HgLi2GeTe4 (I-42m) by SevenNet-0 (machine-learned potential) => volume 32 Å³ per atom
Mo2SSe2Te (P3m1), on the lattice of Sn2SSe2Te by rVV10 => lowest optical phonon at the zone centre (negative if imaginary) 15.22 cm⁻¹
gallium telluride (R3m) by rev-vdW-DF2 => volume 31 Å³ per atom [observed: GaTe (C2/m): volume 29.94 Å³/atom (diffraction)]
MoZrSe3Te (P3m1), +4.5% shear strain between [1-100] and [0001] by r2SCAN+rVV10 => mean distance to the nearest neighbour 2.646 Å, shortest distance from Zr to its first shell of neighbours 2.664 Å, longest distance from Zr to its first shell of neighbours 2.687 Å
NiAs-type IrSn (P63/mmc), +1.5% biaxial strain in the (11-20) plane by SOGGA => volume 19 Å³ per atom [observed: unstrained IrSn (P63/mmc): volume 19.05 Å³/atom (diffraction)]
Au4Ru4MoTa3 (Imm2) by PBEsol => volume 16 Å³ per atom
C3Si5 (I-42m) by SevenNet-0 (machine-learned potential) => volume 12 Å³ per atom
Mn2CuSi (P4/mmm) by PBEsol => net moment 1.2 μB per atom